Calculated properties

Formula	Space group	Case	observed	Method	Remark	Result
Sc5RhGa4	P4/mmm	-	-	DFT (r2SCAN)	-	ΔEf -0.75 eV/atom
MnPd4Cu4	-	(110) surface slab, approximately 11 Å thick, indexed in the ordered unit cell, with Ag on the outermost Cu sites	-	hybrid DFT (HSE06)	-	work function Φ 4.69 eV
Hf3N4	R-3m	(11-20) surface, 8.5 Å film	-	PET-OMat-S (machine-learned potential)	-	surface energy per unit area 1.99 J m⁻²
GeSi5	Pmm2, orthorhombic	point defect B_Si (site 1 of 7), substituted fraction x = 1/40	-	rVV10	-	theoretical largest gap near EF 0.457 eV; theoretical energy of the lowest unoccupied state relative to the highest occupied state 0.000 eV
W2GeSi3	P21/m	-	-	hybrid DFT (HSE06)	-	DOS near EF (about ±0.4 eV) 0.077 states/eV per atom
BaPtGa	P213, cubic	-	-	DFT (PBEsol)	without LO-TO splitting	top zone-centre optical mode 218 cm⁻¹
HgTeSe2	C2/m, monoclinic	two-dimensional (2D) nanosheet, 2 ML	-	rVV10	-	ionization potential (IP) 4.99 eV
ZrSnSe4	-	neutral point defect Vac_Se (site 2 of 3) in a sheet, pure-element reservoirs, 36-atom supercell	-	TM	doubtful: it includes the strain energy of another functional's geometry	E_form 2.36 eV
LaAg9Zn3	P-1	neutral Zn vacancy (next to 10 Ag), 26-atom cell	-	hybrid DFT (HSE06)	-	DOS near EF (about ±0.4 eV) 0.328 states/eV per atom
TiAg2Cu3Al4	Cm	neutral Ag vacancy (11-fold site), 30-atom cell, from the pure elements	-	DFT (r2SCAN)	doubtful: it includes the strain energy of another functional's geometry	E_form 0.50 eV
orthorhombic InVO4	-	-	-	GW (G₀W₀@HSE06)	-	theoretical VBM–CBM gap 5.58 eV
Mn3Co5Ni2	P4mm	-	-	DFT (PBEsol)	not the ground state	DOS near EF (about ±0.4 eV) 1.395 states/eV per atom; DOS spin polarization near EF -4.17 %; GH 132.2 GPa; Young's modulus E in the Hill approximation 334.6 GPa; C11 440.5 GPa; C12 58.49 GPa
MgWPt2	P4/mmm	Pb substituting for Mg, 1 in 8	-	optB86b-vdW	-	DOS near EF (about ±0.4 eV) 0.532 states/eV per atom
HfTa4Nb5	P4/mmm	-	-	DFT (r2SCAN)	-	atomic volume 18.4 A^3/atom
Ca4Ga8SnGe3	I4/mmm	-	-	DFT (r2SCAN)	-	atomic volume 20.6 A^3/atom
CaPdAgSi2	-	(100) film, about 10 Å thick, with Cd for the outermost Ag	-	DFT (PBEsol)	-	DOS near EF (about ±0.2 eV) 0.455 states/eV per atom
AuAg5Zn6	C2/m, monoclinic	-	-	PET-MAD-S 1.6 (machine-learned potential)	doubtful	atomic volume 15.6 A^3/atom
Pb7S2Se2Te3	P-1	(110) surface, 8.5 Å film	-	HISS+SOC	-	ionization potential (IP) 5.13 eV
Co	Fm-3m	(111) surface, 18.0 Å film	-	DFT (PBEsol)	doubtful: the result may have an error that comes from the set-up or the analysis	magnetocrystalline anisotropy K per atom (K > 0 for an easy axis) -0.044 meV per atom; magnetocrystalline anisotropy energy per unit film area (positive for an easy axis) -1.228 mJ/m²
Hf4AuS8	I-4m2, tetragonal	neutral point defect Vac_S (4-fold site), 26-atom simulation cell	-	DFT (r2SCAN)	-	mean outward displacement of first-shell atoms from the defect site -0.469 Å; largest displacement of a host atom 1.994 Å
MgB7	C2/m, monoclinic	point defect Lu_Mg (2-fold site), substituted fraction x = 1/8	undoped MgB7 (Imma): band gap 1.9 eV (single crystal, UV-vis spectroscopy)	SCAN+rVV10	-	theoretical largest gap near EF 1.330 eV; theoretical energy of the lowest unoccupied state relative to the highest occupied state 0.000 eV
Sc2Rh5CuB2	P4/mbm, tetragonal	point defect Fe_Cu, substituted fraction x = 1/4	-	hybrid DFT (HSE06)	doubtful: it includes the strain energy of another functional's geometry	substitutional energy -0.93 eV
CrNi5	P-62m, hexagonal	point defect Pd_Ni (next to 3 Cr and 9 Ni), substituted fraction x = 1/30	-	SevenNet-l3i5 (machine-learned potential)	-	substitutional energy 0.47 eV
SrCaCu2As2	P-3m1, trigonal	point defect Te_As, substituted fraction x = 1/8	-	mBEEF	doubtful: it includes the strain energy of another functional's geometry	substitutional energy 0.59 eV